L10 TaIr
functional: r2SCAN meta-GGA
volume: 15.8 Å³/atom
measured: TaIr (Pmma): volume 15.47 Å³/atom (diffraction)